Computed values

* alpha-MoTe2: rev-vdW-DF2 calculated band gap 0.70 eV [experimental value: band gap = 0.86 eV (2H, 300 K, near-infrared transmission in diamond anvil cell)]